{"formula": "MoTiSe4", "case": "ultrathin sheet", "xc": "HSE06", "remark": "doubtful: this k-mesh is coarse for a metal", "WF [eV]": 5.78}
{"formula": "tetragonal PdCoFe2", "sg": "P4/mmm", "xc": "PET-OMat-S (machine-learned potential)", "G_VRH [GPa]": 58.62, "VRH Young's modulus [GPa]": 157.7, "elastic stiffness c11 [GPa]": 229.0, "elastic stiffness c12 [GPa]": 110.8, "elastic stiffness c13 [GPa]": 158.5, "elastic stiffness c33 [GPa]": 232.1}
{"formula": "MgCd4ZnS6", "sg": "P3m1", "case": "neutral Cu interstitial, 36-atom cell, from the pure elements", "xc": "PBEsol", "defect formation energy [eV]": 2.07}
{"formula": "tetragonal Ni2RuSi6", "sg": "I4/mmm", "xc": "PET-OMat-S (machine-learned potential)", "elastic stiffness c44 [GPa]": 48.34, "Poisson's ratio (Hill)": 0.391, "polycrystalline P-wave velocity [km/s]": 6.295, "transverse sound velocity vt of the polycrystalline aggregate [km/s]": 2.659, "θD^el [K]": 372.0}
{"formula": "orthorhombic MoW2NbSi8", "sg": "Cmmm", "xc": "r2SCAN", "remark": "doubtful: the average over energy may be far from the value at the Fermi level itself, and can even change the other way", "average DOS within approximately ±0.4 eV of the Fermi level [states/eV per atom]": 0.223}
{"formula": "trigonal In2CS", "sg": "P3m1", "case": "(11-20)-oriented surface, film 5.7 angstroms in thickness", "xc": "PBEsol", "EA [eV]": 4.57}
{"formula": "rhombohedral SrAg4SbBi", "sg": "R3m", "xc": "PBEsol", "average DOS within approximately ±0.4 eV of the Fermi level [states/eV per atom]": 0.186}
{"formula": "alpha-cristobalite SiO2", "sg": "P41212", "case": "(100) surface, 10.2 Å film", "xc": "HSE06", "VBM depth below vacuum [eV]": 8.29, "experiment": "SiO2 (amorphous): ionisation energy 9.4 eV"}
{"formula": "orthorhombic ordered Hf0.5Zr0.5O2", "sg": "Pmmn", "case": "(010)-oriented surface, film 7.2 angstroms in thickness", "xc": "PBE", "average nearest-neighbor distance [Å]": 2.023, "slab thickness between the outermost nuclei [Å]": 5.716, "shortest interatomic contact [Å]": 2.001}
{"formula": "cubic diamond (C)", "case": "(110)-oriented surface, 3.8 Å slab, dangling bonds saturated with H", "xc": "PBEsol", "VBM depth below vacuum [eV]": 3.85}
{"formula": "CsCd4As3", "sg": "P4/mmm", "xc": "r2SCAN", "cell length a [Å]": 4.540, "unit cell dimension c [Å]": 10.95, "experiment": "a = 4.499, c = 10.787 Å (200 K, diffraction)"}
{"formula": "rhombohedral WC", "sg": "R3m", "case": "Va_W[0] (site 1 of 2), 28 atoms per supercell", "xc": "LDA", "average DOS within approximately ±0.4 eV of the Fermi level [states/eV per atom]": 0.449}
{"formula": "rhombohedral Hg6Mg2SeSTe6", "sg": "R3m", "xc": "PBEsol", "ρ_calc [g/cc]": 6.881, "average nearest-neighbor distance [Å]": 2.671, "cell length a [Å]": 8.959, "unit cell dimension c [Å]": 22.17, "average nearest-neighbor distance for magnesium atoms [Å]": 2.504}
{"formula": "rhombohedral Sc2O3", "sg": "R-3c", "xc": "PBEsol", "cell length a [Å]": 5.322, "unit cell dimension c [Å]": 14.15, "ρ_calc [g/cc]": 3.957, "average nearest-neighbor distance [Å]": 2.060, "shortest interatomic contact [Å]": 2.060, "experiment": "Sc2O3 (body-centred cubic, Ia-3): density 3.864 g/cm³"}
{"formula": "monoclinic ordered Hf0.75Ti0.25Se2", "sg": "C2/m", "case": "ultrathin sheet, 1-layer", "xc": "PBE+D3(BJ)", "cleavage energy Ecl [J/m^2]": 0.45}
{"formula": "VRuSi", "sg": "F-43m", "case": "(110) surface, 4.0 Å film", "xc": "PBEsol", "surface formation energy [J/m^2]": 2.16}
{"formula": "orthorhombic H3OF", "sg": "Pnma", "case": "ultrathin sheet, 2-layer-thick film", "xc": "HSE06@PBE", "VBM depth below vacuum [eV]": 10.67}
{"formula": "trigonal SnSi5", "sg": "P3m1", "case": "As_Si (site 2 of 5), sublattice concentration 1/20", "xc": "LDA", "ΔE_sub [eV]": 0.34}
{"formula": "rhombohedral GaIn2BiO6", "sg": "R3", "case": "Bi_In[0] (site 1 of 2), 30-site supercell, all Δμ = 0 relative to the elemental phases", "xc": "PET-OMat-S (machine-learned potential)", "defect formation energy [eV]": 1.13}
{"formula": "face-centered cubic Ru", "case": "(110)-oriented surface, film 5.4 angstroms in thickness", "xc": "PBE", "average nearest-neighbor distance [Å]": 2.580, "slab thickness between the outermost nuclei [Å]": 3.704, "shortest interatomic contact [Å]": 2.580}
{"formula": "orthorhombic AlInPAs", "sg": "Pmm2", "case": "Te_P, sublattice concentration 1/8", "xc": "PBEsol", "cell length a [Å]": 4.086, "b-axis lattice constant [Å]": 4.099, "unit cell dimension c [Å]": 5.856, "mean dopant-site bond length (CN = 4) [Å]": 2.784, "relative variation of the volume per atom [%]": 2.239}
{"formula": "AuSn2", "sg": "Pbca", "case": "(100) surface, 3.5 Å film", "xc": "SevenNet-l3i5 (machine-learned potential)", "surface formation energy [J/m^2]": 0.32}
{"formula": "trigonal Zn3CdS2Se2", "sg": "P3m1", "xc": "rSCAN", "theoretical largest Eg near the Fermi energy [eV]": 1.324, "theoretical occupied-unoccupied gap [eV]": 1.324}
{"formula": "monoclinic Cd4SSeTe2", "sg": "Cm", "xc": "PBEsol", "cell length a [Å]": 7.615, "b-axis lattice constant [Å]": 4.410, "unit cell dimension c [Å]": 14.62, "ρ_calc [g/cc]": 5.605, "average nearest-neighbor distance [Å]": 2.654, "average distance from Cd to its 4 nearest neighbors [Å]": 2.702}